Simulation summary

With r2SCAN+D3(BJ), we obtain for As₂SSe₂ (C2/m) a cell volume per atom of 23.6 Å3/atom. With PET-OMat-S (machine-learned potential), we obtain for Re₃Ga (Fm3̄m) a cell volume per atom of 14.9 Å3/atom. Calculations on TaNb₅N₆ (P6̄2m) with hybrid DFT (HSE06) yield an E_f of -1.26 eV/atom. With DFT (LDA), we obtain for Mg2Sc2Ni (I4/mmm) (+1% biaxial strain in the (001) plane) a cell volume per atom of 19.1 Å3/atom. Calculations on MgZnS2 (Pna21) (+0.5% biaxial strain in the (001) plane) with DFT (r2SCAN) yield an energy relative to the unstrained structure of 0.411 meV per atom and a mean biaxial stress (tension positive) of 0.617 GPa. With HSE06+D3(BJ), we obtain for Ge2SSeTe2 (P3m1) a cell volume per atom of 22.6 Å3/atom. Calculations on NiZrO₃ (R3̄) (ε_biax = +1.5% in the (101̄0) plane) with DFT (PBEsol) yield a total magnetic moment per atom of 0.40 μB per atom. With PET-OMAD-S (machine-learned potential), we obtain for vacancy-ordered double perovskite cesium hexaiodoplatinate a cell volume per atom of 40.0 Å3/atom. As measured, Cs2PtI6 (Fm-3m) has a volume of 38.59 Å³/atom (diffraction). With vdW-DF-cx, we obtain for CrPt2Pd (P4/mmm) a cell volume per atom of 14.4 Å3/atom. Calculations on monoclinic barium bismuthate (C2/m) (ε_biax = +2% in the (001) plane) with DFT (PBEsol) yield a D(E) averaged from about 0.2 eV below to about 0.2 eV above EF of 0.060 states/eV per atom, an energy relative to the unstrained structure of 6.789 meV per atom and a mean biaxial stress (tension positive) of 3.284 GPa. Calculations on BaSr₂In₄O₉ (R32) with AM05 (remark: doubtful: it includes the strain energy of another functional's geometry) yield an energy relative to the composition-weighted average of Ba₃In₄O₉ and Sr₃In₄O₉ in their R32 forms of -4.412 meV per atom. With PET-MAD-S 1.6 (machine-learned potential), we obtain for Zr₃Ta₆B₂C (C2/m) a cell volume per atom of 16.8 Å3/atom.